Computed values

Task: estimate the TM result for orthorhombic Cd₈O₂S₃SeTe₂ (Pmm2) (remark: doubtful: it includes the strain energy of another functional's geometry).
Answer: heat of formation -0.54 eV/atom

Task: estimate the PET-MAD-S 1.6 (machine-learned potential) result for triclinic CdS₂Se₄Zn₅ (P1).
Answer: heat of formation -0.89 eV/atom

Q: What does PBEsol give for orthorhombic Ag₃Ge (Pmmn)?
A: The heat of formation is 0.05 eV/atom.

Task: estimate the r2SCAN result for tetragonal FeGeMn₂ (P4/mmm) (remark: doubtful: it relaxed to a cell whose proportions differ from the given one's by over 8%).
Answer: heat of formation -0.11 eV/atom

Q: What does PBEsol give for monoclinic AsNb₂Ni (P2₁/m)?
A: The heat of formation is -0.53 eV/atom.

Task: estimate the r2SCAN-L result for orthorhombic NbPtTa (Fmmm) (remark: doubtful: it includes the strain energy of another functional's geometry).
Answer: heat of formation -0.38 eV/atom

Q: What does rVV10 give for monoclinic ordered Sn₀.₂Ge₀.₈Se (C2/m) (remark: doubtful: it includes the strain energy of another functional's geometry)?
A: The heat of formation is -0.29 eV/atom.

Task: estimate the MACE-MPA-0 (machine-learned potential) result for orthorhombic CoNi₂ (Cmcm).
Answer: heat of formation 0.00 eV/atom

Q: What does PET-OMat-S (machine-learned potential) give for tetragonal AlCa₂Cu₃Pb₄ (P4̄m2)?
A: The heat of formation is -0.09 eV/atom.

Task: estimate the HSE06 result for Ba3SrFe2S9 (P3m1) (remark: not the ground state; doubtful: it includes the strain energy of another functional's geometry).
Answer: heat of formation -1.10 eV/atom

Task: estimate the N12 result for AuCuGaAl (F-43m).
Answer: heat of formation -0.10 eV/atom

Task: estimate the PET-OMat-S (machine-learned potential) result for orthorhombic Ge₄Ni₄Ti₃ (Immm).
Answer: heat of formation -0.56 eV/atom

Task: estimate the PBEsol result for MgHg4S5 (P3m1) (P3m1 order with 20% unlike pairs) (remark: doubtful: two programs disagree under PBEsol).
Answer: heat of formation -0.42 eV/atom

Task: estimate the HSE06 result for tetragonal ordered CdS₀.₅Se₀.₂₅Te₀.₂₅ (P4̄m2) (remark: doubtful: it includes the strain energy of another functional's geometry).
Answer: heat of formation -0.68 eV/atom

Q: What does PBEsol give for MgPb4Se4Te (I4mm)?
A: The heat of formation is -0.58 eV/atom.

Task: estimate the HSE06 result for tetragonal B₂CeTi₂ (I4/mmm) (remark: doubtful: it includes the strain energy of another functional's geometry).
Answer: heat of formation -0.29 eV/atom

Q: What does r2SCAN give for orthorhombic Ag₇Sn (Fmmm)?
A: The heat of formation is 0.01 eV/atom.

Q: What does RPA@r2SCAN give for hexagonal HgO (P6₃mc) (remark: doubtful: it includes the strain energy of another functional's geometry)?
A: The heat of formation is -0.26 eV/atom.
As measured, HgO (yellow, orthorhombic, Pnma) has a formation enthalpy of -90.83 kJ/mol, or -0.4707 eV/atom (298 K).

Q: What does HSE06 give for monoclinic CsF₄Sb (C2) (remark: doubtful: it includes the strain energy of another functional's geometry)?
A: The heat of formation is -2.62 eV/atom.

Task: estimate the HSE06+D3(BJ) result for trigonal STaTe₃Zr (P3m1).
Answer: heat of formation -0.86 eV/atom

Task: estimate the r2SCAN+rVV10 result for trigonal Hf₄Se₅TaTe₅ (P3m1).
Answer: heat of formation -1.11 eV/atom

Task: estimate the HSE06 result for Ba2TaSnO6 (P4/mmm).
Answer: heat of formation -2.59 eV/atom

Q: What does MS1 give for triclinic C₅H₅N₃S (P1̄) (remark: doubtful: it includes the strain energy of another functional's geometry)?
A: The heat of formation is -0.02 eV/atom.

Task: estimate the HSE06 result for triclinic Ag₂BeSSiTe₃ (P1).
Answer: heat of formation -0.33 eV/atom

Q: What does vdW-DF-C09 give for Zn4SSe2Te (R3m) (remark: doubtful: it includes the strain energy of another functional's geometry)?
A: The heat of formation is -0.57 eV/atom.

Q: What does HSE06 give for rhombohedral Cd₃Hg₄Se₂Te₅ (R3m) (remark: doubtful: it includes the strain energy of another functional's geometry)?
A: The heat of formation is -0.42 eV/atom.

Task: estimate the r2SCAN result for tetragonal ordered Mg₀.₂₅Cd₀.₅Zn₀.₂₅Se (P4̄2m).
Answer: heat of formation -0.95 eV/atom

Q: What does r2SCAN+SOC give for tetragonal In₃P₂Sb (I4/mmm)?
A: The heat of formation is -0.01 eV/atom.

Q: What does RPA@r2SCAN give for B2 CuPd?
A: The heat of formation is -0.16 eV/atom.
In the lab, it shows a formation enthalpy of -25.3 kJ/mol, or -0.131 eV/atom.

Task: estimate the HSE06 result for tetragonal Cd₄PbS₃Se₂ (I4mm) (remark: doubtful: it includes the strain energy of another functional's geometry).
Answer: heat of formation -0.55 eV/atom

Task: estimate the MS0 result for monoclinic Al₃S₄ (C2/m).
Answer: heat of formation -0.98 eV/atom

Task: estimate the HSE06 result for Cd2LaInSi (I4mm) (remark: doubtful: it includes the strain energy of another functional's geometry).
Answer: heat of formation -0.34 eV/atom